Formula	Space group	System	Method	Remark	Calculated smallest valence-to-conduction band separation at the same k-point [eV]	observed
wurtz-kesterite SnZnLi2Se4	-	on the r2SCAN structure	B3LYP	-	2.86	band gap = 2.0 eV (monoclinic)
rock-salt BaTe	Fm-3m	-	optB86b-vdW	-	1.92	-
cesium arsenide (Cs3As)	P6_3cm, hexagonal	on the r2SCAN+rVV10 structure	TASK	-	1.90	-
elpasolite cesium sodium bismuth chloride	-	on the r2SCAN+rVV10 structure	B3LYP	-	5.26	-
Ba(IO3)2·H2O	C2/c, monoclinic	-	BEEF-vdW	-	3.98	-
rock-salt lithium chloride	-	-	PBEsol	-	6.34	band gap = 9.4 eV (rock salt, mostly low-temperature values)
ZnAl2O4 spinel	Fd-3m	on the r2SCAN structure	an optimally tuned hybrid with spin-orbit coupling	-	7.53	-
ferberite (FeWO4)	P2/c	-	RPBE	-	0.52	-
sphalerite (zinc sulfide)	-	-	r²SCAN0	-	4.38	band gap = 3.6 eV (β, 0 K)
cesium copper iodide (Cs3Cu2I5)	Pnma, orthorhombic	-	r²SCAN0	-	4.78	band gap = 3.8 eV (single crystal)
Ag2VI3O11	Pbca	on the r2SCAN+rVV10 structure	G₀W₀@r²SCAN	-	2.45	-
titanium trisulfide (TiS3)	P2_1/m, monoclinic	on the r2SCAN+rVV10 structure	GLLB-SC	-	0.78	band gap = 1.3 eV
niobium pentaiodide (NbI5)	P-1, triclinic	-	HSEsol	-	1.50	-
NaYbS2	R-3m	-	r²SCANh	-	1.12	-
rock-salt tin telluride	Fm-3m, cubic	on the r2SCAN structure	CAM-B3LYP	-	2.29	band gap = 0.3 eV (0 K)
antifluorite sodium oxide	-	-	HSE06	-	3.47	-
BaNd2CuO5	P4/mbm	-	r²SCAN0	4f levels left out	4.98	-
Pb5S2I6	C2/m, monoclinic	on the r2SCAN+rVV10 structure	an optimally tuned hybrid with spin-orbit coupling	-	2.47	band gap = 1.73 eV (diffuse reflectance)
CdI2-type cobalt(II) iodide	-	-	r²SCAN+D4	-	1.13	-
bismuth tellurochloride (BiTeCl)	P6_3mc, hexagonal	on the r2SCAN+rVV10 structure	r²SCAN0	-	2.63	band gap = 0.77 eV (an absorption edge that doping may raise slightly, at 5 K, by infrared transmission, on thin flakes)
zircon-type scandium phosphate	I4_1/amd, tetragonal	-	AM05	-	4.90	-
Fe2BP3O12	P6_3/m, hexagonal	on the r2SCAN+U structure	r²SCANh	-	3.61	-
half-Heusler yttrium platinum antimonide	-	on the r2SCAN structure	HISS	-	0.98	band gap = 0.16 eV (high-temperature resistivity)
cesium dysprosium cadmium selenide (CsDyCdSe3)	Cmcm, orthorhombic	on the r2SCAN+rVV10 structure	r²SCANh	4f levels left out	3.26	band gap = 2.57 eV (single crystal, (010) face)
cobalt diphosphide (CoP2)	P2_1/c, monoclinic	on the r2SCAN structure	an optimally tuned hybrid	-	0.70	band gap = 0.34 eV (powder, temperature dependence of resistivity)
orthorhombic lanthanum rhodate	-	-	SCAN	-	1.05	band gap = 1.6 eV
SrMn2As2	P-3m1	-	B3LYP	-	2.20	-
paraelectric antimony sulfoiodide	-	on the r2SCAN+rVV10 structure	QSGW with the vertex	-	2.66	smallest direct gap = 1.88 eV (paraelectric, along c, 298 K, E parallel to c, absorption edge)
marcasite-type osmium diphosphide	-	on the r2SCAN structure	r²SCAN0	-	2.62	-
half-Heusler ZrCoSb	F-43m	-	r²SCANh	-	2.56	-
α-magnesium hydride	P4_2/mnm, tetragonal	on the r2SCAN structure	QSGW	-	8.34	-
cesium cadmium telluride (Cs2Cd3Te4)	Ibam, orthorhombic	-	MS2	-	2.06	band gap = 2.45 eV (direct)